Computed values

C$_4$H$_5$NO$_4$S in P$\bar{1}$ | B3LYP | theoretical minimum vertical band gap: 5.348 eV
wolframite-type GaTaO$_4$, biaxially strained by +2% in the (001) plane | r2SCANh | theoretical minimum vertical band gap: 5.117 eV
C26H16O2 in P2/c | RS-DDH | theoretical minimum vertical band gap: 4.261 eV
Cd$_2$Pb$_8$Se$_3$STe$_6$ in Pm | SCAN0 (remark: doubtful: the cells may differ in a second way, such as a distortion that only some of them made, so their differences needn't come from the stated change) | theoretical minimum vertical band gap: 2.070 eV
orthorhombic tridymite (SiO$_2$) in C222$_1$ | WC | theoretical minimum vertical band gap: 6.046 eV [lab value: SiO2 (P42/mnm): optical gap = 8.75 eV (single crystal, 290 K, optical absorption threshold)]
KLuS$_2$ in P6$_3$/mmc | HSE06 | theoretical minimum vertical band gap: 4.262 eV | hole effective mass (harmonic mean over directions): 0.605 m_e
Li$_2$Ti$_7$Nb$_6$O$_{30}$ in P3, -4.5% [1$\bar{1}$00] uniaxial strain, lateral dimensions fixed | HSE06 | theoretical minimum vertical band gap: 4.042 eV | E$_{strain}$: 15.43 meV per atom | σ$_{uniaxial}$ (tensile > 0): -9.516 GPa
karrooite (MgTi$_2$O$_5$), biaxially strained by -1.6% in the (010) plane | GFN1-xTB (tight binding) | theoretical minimum vertical band gap: 1.794 eV [lab value: unstrained MgTi2O5 (pseudobrookite, Cmcm): band gap = 3.4 eV]
C10H6Cl2N2S2 in P-1 | HSE06+D3 | theoretical minimum vertical band gap: 3.491 eV
ullmannite-type IrBiS | PBEsol | theoretical minimum vertical band gap: 1.056 eV
C$_6$H$_8$N$_2$O$_3$ in C2/c, 1.5 GPa | r2SCAN+rVV10 | theoretical minimum vertical band gap: 3.405 eV
Cd$_2$Hg$_4$S$_3$Se$_3$ in P3m1, +3.6% (0001) biaxial strain, out-of-plane dimension fixed | HSE06 | theoretical minimum vertical band gap: 0.305 eV
C20H14N2 in P-1, at 3 GPa | DD-RSH-CAM | theoretical minimum vertical band gap: 3.665 eV
RbLaSe2 in R-3m | rMGGAC | theoretical minimum vertical band gap: 3.283 eV
AgCd2GaS4 in I-42m | HSE06 | theoretical minimum vertical band gap: 2.117 eV | hole effective mass (harmonic mean over directions): 0.588 m_e [lab value: AgCd2GaS4 (Pmn21): band gap = 2.15 eV (300 K)]
GeSi4C5 in Cm, on the lattice of SnSi4C5 | HSE06@PBE | theoretical minimum vertical band gap: 2.948 eV